Calculated properties

Calculations on cotunnite-type PbBr₂ with PW91 yield a computed band-gap energy of 3.1 eV. Experiment gives it a band gap of 4.1 eV (8 K, two-photon excitation spectroscopy).

Calculations on a 2D slab of SnScSbTe₄ with HSEsol yield a computed band-gap energy of 0.8 eV.

Calculations on monoclinic ordered CsSn₀.₅Ge₀.₅Cl₃ in Pm with PBEsol yield a computed band-gap energy of 3.3 eV.

Calculations on rhombohedral Li₂MgSi₂O₆ in R3̄ (at 12 gigapascals) with HSE06@PBE yield a computed band-gap energy of 8.6 eV.